DFT results

compound & space group & functional & computed energy gap [eV] & experiment \\
\hline
RbMn$_{3}$ScTe$_{5}$ & P2$_{1}$, no. 4 & r2SCAN+rVV10 & 1.33 & - \\
LiMg2CuGe2 & P-4m2 & DFT (r2SCAN) & 0.00 & - \\
NaLiBe2As2 & P-3m1 & hybrid DFT (HSE06) & 2.00 & - \\
Ca2Pt & Pnma & DFT (r2SCAN) & 0.00 & - \\
Nb$_{2}$SnC MAX phase & - & DFT (r2SCAN) & 0.00 & band gap = 0 eV (a metal, no gap) \\
Li$_{4}$GeSe$_{4}$ & I-42m, no. 121 & HSEsol & 3.17 & - \\
ThS$_{2}$O$_{7}$(SO$_{4}$) & C2, no. 5 & DD-r2SCANH with spin-orbit coupling & 9.27 & - \\
BaCu$_{2}$Se$_{2}$ & Pnma, no. 62 & hybrid DFT (HSE06) & 1.74 & band gap = 1.63 eV (diffuse reflectance) \\
Al$_{2}$V$_{3}$Mo$_{7}$O$_{18}$ & P1, no. 1 & hybrid DFT (HSE06) & 1.58 & - \\
β-NaFeO$_{2}$ & - & DFT (r2SCAN) & 2.65 & - \\
ZnGaSbTe & Pmm2, no. 25 & r2SCAN+rVV10 & 0.88 & - \\
CsBeIrF$_{6}$ & P2$_{1}$/m, no. 11 & DFT (r2SCAN) & 2.17 & - \\
Lu$_{2}$NiGe$_{6}$ & Amm2, no. 38 & DFT (r2SCAN) & 0.00 & - \\
Cd$_{3}$MnS$_{4}$ & P-43m, no. 215 & DFT (r2SCAN) & 1.61 & - \\
alpha-Sr2VO4 & I4/mmm & hybrid DFT (HSE06) & 2.40 & Sr2VO4 (I4/mmm): band gap = 0.2 eV (film, optical conductivity) \\
Li2Fe5O8 & P1 & r2SCAN+U & 2.05 & - \\
LuCuOSe & P4/nmm, no. 129 & hybrid DFT (HSE06) & 2.15 & - \\
Rb3TaS4 & I-43m & an optimally tuned hybrid with spin-orbit coupling & 4.59 & - \\
Cs4Pb4Sn5 & I4mm & DFT (PBE) & 0.85 & - \\
NaCu2H3S2O10 & C2/m & DFT (r2SCAN) & 1.51 & - \\
LiScSi & P-62m, no. 189 & DFT (PBE) & 0.00 & - \\
Li$_{5}$Mn$_{4}$O$_{10}$ & C2, no. 5 & r2SCAN+U & 1.11 & - \\
Th$_{2}$IBrCl$_{6}$ & C2, no. 5 & hybrid DFT (HSE06) & 3.98 & - \\
cubic perovskite RbCdF$_{3}$ & - & PBE0 & 5.96 & - \\
Cs4MgI6 & Im-3m & hybrid DFT (HSE06) & 4.41 & - \\
NbSe2Br2 & P-1 & r2SCAN+D4 & 1.23 & - \\
NaAlF4 & Cmcm & hybrid DFT (HSE06) & 8.77 & - \\
Ba2IrO4 & I4/mmm & HSE06+D3 & 0.00 & Ba2IrO4 (I4/mmm): band gap = 0.11 eV (film, 295 K, optical absorption edge) \\
Cs$_{2}$LiScSb$_{2}$ & P-4m2, no. 115 & DFT (r2SCAN) & 1.53 & - \\
TlAlTe$_{2}$ & I4/mcm, no. 140 & HSEsol & 0.86 & - \\
Bi$_{2}$Ge$_{7}$Te$_{10}$ & Cm, no. 8 & r2SCAN+rVV10 & 0.66 & - \\
Cu3Mg(OH)6Cl2 & P-3m1 & r2SCAN+rVV10 & 1.30 & - \\